Computed values

formula & symmetry & theory & result & experimental value \\
\hline
Rb$_3$LuCl$_6$ & R$\bar{3}$, no. 148 & r2SCAN+rVV10 & m$_e$* (DOS) 0.49 m_e; CB effective density of states at room temperature 8.5e+18 cm⁻³; energy separation between the two lowest conduction bands 0.58 eV; effective hole mass 10 m_e; m*$_{DOS}$,h 11 m_e; VB effective density of states at room temperature 8.5e+20 cm⁻³ & - \\
Y$_2$Ni$_3$B$_6$ & Cmmm, no. 65 & r2SCAN & d ln M/d ln V 4.07; bulk modulus −V(∂P/∂V) 195 GPa & - \\
CsCaTmCl6 & P312 & r2SCAN+rVV10 & main component V$_{zz}$ of the EFG tensor at Cs -3.11 ×10²¹ V/m²; electric field gradient asymmetry η at the cesium nucleus 0.00; size of the Cs NMR quadrupolar coupling C$_Q$ 0.258 MHz; highest Cs NQR frequency 0.055 MHz; main component V$_{zz}$ of the EFG tensor at Ca 0.32 ×10²¹ V/m²; electric field gradient asymmetry η at the calcium nucleus 0.00 & - \\
Na$_2$PbUS$_4$ & P2/m, no. 10 & r2SCAN & average net Bader charge per Na atom 0.87 e; average net Bader charge per Pb atom 1.06 e; average net Bader charge per U atom 2.11 e; average net Bader charge per S atom -1.23 e & - \\
Ba$_2$Sr$_4$Bi$_3$F$_2$ & I4/mmm, no. 139 & r2SCAN+rVV10 & DOS(E$_F$) (with SOC) 0.46 per eV per atom & - \\
Zr$_6$Rh$_2$N & C2/m, no. 12 & r2SCAN & mean Zr Bader volume 17.4 Å3; mean Rh Bader volume 26.2 Å3; mean N Bader volume 12.5 Å3 & - \\
Cu3AsSe4 & P-43m & r2SCAN & mean Cu Bader volume 14.8 Å3; mean As Bader volume 20.4 Å3; mean Se Bader volume 26.7 Å3 & - \\
Mg$_{12}$In$_5$Ga$_2$ & C2/m, no. 12 & r2SCAN & ρλ product along the least favorable axis 21.0 ×10⁻¹⁶ Ω m² & - \\
MnFe2CoP2 & Pmc21 & r2SCAN & net magnetization 1.03 μB/atom & - \\
La$_6$PtSe$_3$S$_2$ & C2/m, no. 12 & r2SCAN+rVV10 & 46 component of the elastic stiffness tensor in Voigt notation -10.2 GPa & - \\
BaCa$_2$Mg$_2$Ga$_2$ & R$\bar{3}$m, no. 166 & r2SCAN & DOS at the Fermi level 0.36 per eV per atom & - \\
LiBC$_4$O$_8$ & Pnma, no. 62 & r2SCAN shifted to the HSE06 gap & refractive index at 589 nm for light polarized along a 1.67; refractive index along the b axis at 589 nm 1.50; refractive index n$_c$ at 589 nm 1.60 & - \\
molybdenum trifluoride & Pm$\bar{3}$m, no. 221 & r2SCAN+U & Néel point 256 K; mean-field critical temperature 355 K; T$_{CW}$ -362 K; total magnon bandwidth W$_{mag}$ 61 meV; spin-wave velocity along the fastest direction 22 km s⁻¹ & MoF3 (R-3c): Néel temperature = 185 K \\
Fe13Co3 & Amm2 & r2SCAN & shortest Fe–Co distance 2.43 Å & - \\
In2Sn5 & R-3m & r2SCAN & ω$_p$ 9.02 eV; root mean square (RMS) electron velocity on the Fermi surface 12.7 ×10⁵ m/s; λ × ρ$_0$ 8.05 ×10⁻¹⁶ Ω m²; min. plasma freq. 8.53 eV; maximum Drude plasma frequency 9.25 eV; ρ$_{0λ}$ along the best axis 7.73 ×10⁻¹⁶ Ω m² & - \\
BaCaBiH & P4/nmm & r2SCAN+rVV10 & mean atomic volume 29.9 Å³ per atom & - \\
YCuF$_5$ & C2/c, no. 15 & r2SCAN & effective hole mass parallel to b 3.5 m_e; c-axis hole mass m$_h$,c 30 m_e & - \\
K2Sc2UTe6 & C2/m, #12 & r2SCAN+rVV10 & mean atomic volume 35.6 Å³ per atom & - \\
ScPd$_6$Bi & P4/mmm, no. 123 & r2SCAN & Sc 3d electron count per atom (filled states) 1.6; Sc 3d-band center vs. E$_F$ (occupied states) -2.81 eV; Pd 4d electron count per atom (filled states) 9.3; Pd 4d-band center vs. E$_F$ (occupied states) -2.87 eV; Bi 6s electron count per atom (filled states) 1.7; Bi 6s-band center vs. E$_F$ (occupied states) -11.35 eV & - \\
La$_2$YMgN & P4/mmm, no. 123 & r2SCAN+rVV10 & imaginary part of the interband dielectric function at 0.5 eV 43; imaginary part of the interband dielectric function at 0.75 eV 27; imaginary part of the interband dielectric function at 1 eV 17; imaginary part of the interband dielectric function at 1.25 eV 14; imaginary part of the interband dielectric function at 1.5 eV 15; imaginary part of the interband dielectric function at 2 eV 18 & - \\
Co$_2$Al & Cmcm, no. 63 & r2SCAN & Al local moment -0.06 μB & - \\
Y4Bi2AsP & P2/m & r2SCAN+rVV10 & bare Drude plasma energy 2.42 eV; minimum principal-axis bare plasma energy ħω_p,min 2.20 eV; position of the lowest plasmon resonance 15.59 eV; absorptance averaged over the solar spectrum in the opaque limit 61 %; daylight transmittance of a 10 nm film 43 %; hyperbolic window width 0.00 eV & - \\
TaVGeC & P6$_3$mc, no. 186 & r2SCAN & incompressibility 206 GPa & - \\
FeSnF6 & C2/m & r2SCAN+U & Fe 3d electron count per atom (filled states) 6.1; occupied Fe 3d band center relative to the valence band maximum -3.33 eV; Sn 5s electron count per atom (filled states) 0.5; occupied Sn 5s band center relative to the valence band maximum -9.50 eV; Sn 5p electron count per atom (filled states) 0.6; occupied Sn 5p band center relative to the valence band maximum -6.86 eV & - \\